1. orthorhombic AsPO4(011) surface in Pnma, #62, As termination above O, from the bulk band edges: HSE06 ionization potential 8.94 eV
2. 2H-WS2 in P63/mmc, (0001) surface, ending in S over W, from the bulk band edges: HSE06 ionization potential 5.47 eV [measured: WS2 (R3m): ionisation energy 5.74 eV (film, 1 layer)]
3. monoclinic CuGeO3(10-2) surface in P21/c, #14, O termination above CuGeO, from the bulk band edges: r²SCAN ionization potential 6.68 eV
4. angelellite (Fe4O3(AsO4)2) in P-1, (1-11) surface, ending in O over FeO, from the bulk band edges: r²SCAN+U ionization potential 7.92 eV
5. rhombohedral SbI3(10-14) surface in R-3, #148, half a layer of I termination above SbI2, from the bulk band edges: HSE06 ionization potential 6.37 eV
6. rhombohedral ordered CaSe0.5S0.5(21-34) surface in R-3m, #166, Ca2SeS termination above Ca2SeS, from the bulk band edges: HSE06 ionization potential 5.24 eV
7. triclinic SrCaCo(PO4)2(001) surface in P-1, #2, Co termination above O, from the bulk band edges: HSE06 ionization potential 6.10 eV
8. triclinic RbC2N7O6(001) surface in P-1, #2, O termination above N, from the bulk band edges: HSE06 ionization potential 8.42 eV